With SevenNet-0 (machine-learned potential), we obtain for ScGaN2 (space group P3m1) a volume of 13.3 Å³/atom.
With PBEsol, we obtain for HfO2 (space group Pca21) (+1.5% biaxial strain in the (001) plane) a volume of 11.1 Å³/atom. Measurements on unstrained HfO2 (P21/c) find a volume of 11.53 Å³/atom (diffraction).
Calculations on tetragonal Mg₂CdZnO₄ (space group P4/mmm) (under uniaxial strain of +1% in the [110] direction) with PBE yield a volume of 11.1 Å³/atom.
Calculations on cubic cesium tin tribromide (space group Pm3̄m) with r2SCAN yield a volume of 39.9 Å³/atom.
With PBE, we obtain for orthorhombic ZnAuGe₂ (space group Pmn2₁) a volume of 18.9 Å³/atom.
With PET-OMat-S (machine-learned potential), we obtain for cubic PbLaNi₂S₆ (space group Fm3̄m) a volume of 19.0 Å³/atom.
Calculations on tetragonal hafnium titanate (HfTiO₄) (space group P4̄m2) with AM05 yield a volume of 10.3 Å³/atom.
Calculations on monoclinic CuAuSn₆Bi₂ (space group C2) with MACE-MPA-0 (machine-learned potential) yield a volume of 26.6 Å³/atom.
Calculations on TiSi2O6 (space group C222) (-1.6% uniaxial strain along [010]) with r2SCAN yield a volume of 15.5 Å³/atom.
With PBEsol, we obtain for monoclinic Zr₂TiGeO₈ (space group Cm) (biaxially strained by -2.4% in the (010) plane) a volume of 12.6 Å³/atom.
With PBEsol, we obtain for rhombohedral SrIn₂TiO₆ (space group R32) a volume of 13.2 Å³/atom.
Calculations on tetragonal strontium aluminum niobate (Sr₂AlNbO₆) (space group P4/mmm) with MACE-MPA-0 (machine-learned potential) yield a volume of 12.5 Å³/atom.
With PBE, we obtain for monoclinic Pb₂Hg₂SeTe₃ (space group Cm) (under uniaxial strain of +2.4% in the [010] direction) a volume of 36.4 Å³/atom.
Calculations on rhombohedral BaTa₃O₆ (space group R3m) with PBEsol yield a volume of 12.2 Å³/atom.
With MACE-MPA-0 (machine-learned potential), we obtain for hexagonal MgZn₃Te₄ (space group P6₃mc) a volume of 31.1 Å³/atom.
Calculations on PbTiO2Te (space group I4mm) (at 10 GPa) with PBEsol yield a volume of 15.7 Å³/atom.
Calculations on HfSiC2 (space group R3m) (+2.25% biaxial strain in the (0001) plane) with PBE yield a volume of 13.7 Å³/atom.
With PET-OMat-S (machine-learned potential), we obtain for MnP-type MoAs (space group Pnma) a volume of 16.5 Å³/atom.
With r²SCAN+D3(BJ), we obtain for tetragonal lanthanum copper oxyselenide (LaCuOSe) (space group P4/nmm) (biaxially strained by -0.8% in the (001) plane) a volume of 17.6 Å³/atom. When unstrained LaCuOSe (P4/nmm) is measured, the volume is 18.19 Å³/atom (diffraction).
Calculations on Li6MoO6 (space group R-3) with PBEsol yield a volume of 9.9 Å³/atom.
With PBEsol, we obtain for tetragonal PbAl₂SnO₆ (space group P4/mmm) (at 1.5 GPa) a volume of 10.3 Å³/atom.
With PBEsol, we obtain for orthorhombic Pb₃HfTi₂O₉ (space group Pmm2) a volume of 13.1 Å³/atom.
Calculations on orthorhombic zinc metasilicate (ZnSiO₃) (space group Imm2) (Imm2 starting structure) with PBEsol yield a volume of 8.7 Å³/atom. As measured, ZnSiO3 (C2/c) has a volume of 11.05 Å³/atom (diffraction).
Calculations on monoclinic nickel thiophosphate (NiPS₃) (space group C2/m) (biaxially strained by -0.5% in the (001) plane) with rev-vdW-DF2 yield a volume of 18.0 Å³/atom.
Calculations on trigonal zinc(II) sulfide (ZnS) (space group P3m1) with MACE-MPA-0 (machine-learned potential) yield a volume of 20.2 Å³/atom. When ZnS (P63mc) is measured, the volume is 19.81 Å³/atom (diffraction).
With PBE+D3(BJ), we obtain for trigonal PtSeTe (space group P3m1) (at 1.5 GPa) a volume of 21.4 Å³/atom.
Calculations on monoclinic GaB₅P₆ (space group Cm) with GFN1-xTB (tight binding) yield a volume of 13.6 Å³/atom.
Calculations on hexagonal BeLu₂P₂S (space group P6̄m2) with r2SCAN yield a volume of 23.6 Å³/atom.
Calculations on beta-cobalt (at 20 GPa) with PBE yield a volume of 10.0 Å³/atom. Experimentally, Co (Fm-3m) at ambient pressure has a volume of 11.17 Å³/atom (diffraction).
Calculations on 2H-silicon carbide (space group P6₃mc) (starting prototype: wurtzite) with r2SCAN yield a volume of 10.3 Å³/atom. Measurements on it find a volume of 10.34 Å³/atom (diffraction).
With PBEsol, we obtain for tetragonal BAlN₂ (space group P4̄m2) a volume of 8.1 Å³/atom.
Calculations on WMoS4 (space group P-6m2) (-2% uniaxial strain along [1-100]) with PBE+D3(BJ) yield a volume of 17.1 Å³/atom.